Computed values

1. CaAg intermetallic (Pm-3m): HISS calculated bandgap energy 0.00 eV
2. Cu2PS4 (I-42m): hybrid DFT (HSE06) calculated bandgap energy 0.00 eV
3. Ba3Mg2Zn intermetallic (P4/mmm), (101) facet, thickness t = 11.7 Å: HSEsol calculated bandgap energy 0.00 eV
4. strontium palladium oxide Sr2PdO3 (Immm): HSE06@PBE calculated bandgap energy 1.94 eV
5. strontium indium nitride SrIn2N2 (P63/mmc): DFT (PBEsol) calculated bandgap energy 0.31 eV
6. Ta2Co3Sn intermetallic (P63/mmc), (10-10) facet, thickness t = 8.6 Å: DFT (PBEsol) calculated bandgap energy 0.00 eV
7. chromium gallium selenide CrGaSe3 (Cmc21), two-dimensional crystal, layer count 2: hybrid DFT (HSE06) calculated bandgap energy 1.31 eV
8. magnesium sesquicarbide (Mg2C3) (C2/m), (010) facet, thickness t = 14.0 Å: N12 calculated bandgap energy 1.71 eV
9. francium copper oxide FrCuO (Cmcm), (100) facet, thickness t = 15.2 Å: HISS+SOC calculated bandgap energy 2.02 eV
10. MgYAuAg, (110) film, about 7 Å thick, with In for the outermost Ag: hybrid DFT (HSE06) calculated bandgap energy 0.00 eV
11. AuZn4Ga intermetallic (P4/mmm), (110) facet, thickness t = 7.3 Å: HISS calculated bandgap energy 0.00 eV
12. Mg2TiAu3 intermetallic (P4/mmm), (101) facet, thickness t = 6.0 Å: DFT (r2SCAN) calculated bandgap energy 0.00 eV
13. calcium cadmium oxide Ca2CdO3 (P-3m1): rSCAN calculated bandgap energy 2.94 eV
14. palmierite-type Nb2Ba3O8: AM05 calculated bandgap energy 4.60 eV
15. zirconium nickel germanide ZrNiGe (Pnma), (100) facet, thickness t = 6.5 Å: hybrid DFT (HSE06) calculated bandgap energy 0.00 eV
16. Ca2BiAs (P4/mmm), (110) surface, 7.5 Å film: HSEsol calculated bandgap energy 0.00 eV
17. titanium tungsten carbide Ti2W2C3 (C2/m), (001) facet, thickness t = 5.1 Å: hybrid DFT (HSE06) calculated bandgap energy 0.00 eV
18. cobalt platinum telluride Co2PtTe6 (P-31m), (11-20) facet, thickness t = 13.4 Å: BEEF-vdW calculated bandgap energy 0.00 eV
19. iridium (Ir) (P63/mmc), (0001) facet, thickness t = 11.1 Å: hybrid DFT (HSE06) calculated bandgap energy 0.00 eV; vs lab value: bulk Ir (Fm-3m): band gap 0 eV (a metal, no gap)
20. rubidium copper trifluoride (RbCuF3), slab cut parallel to the (100) plane, roughly 12 Å in thickness, outermost F sites occupied by H: hybrid DFT (HSE06) (remark: doubtful) calculated bandgap energy 0.47 eV
21. Mo3Ag (Cmmm), (010) surface, 6.5 Å film: hybrid DFT (HSE06) calculated bandgap energy 0.00 eV
22. strontium magnesium silicide SrMgSi (Pnma), (100) facet, thickness t = 7.7 Å: hybrid DFT (HSE06) calculated bandgap energy 0.42 eV
23. CoPt intermetallic, slab cut parallel to the (001) plane, with a thickness of about 7 Å: DFT (PBEsol) calculated bandgap energy 0.00 eV
24. In2PBi(110) surface (I-42d), thickness t = 4.5 Å: evGW0@r²SCAN calculated bandgap energy 2.72 eV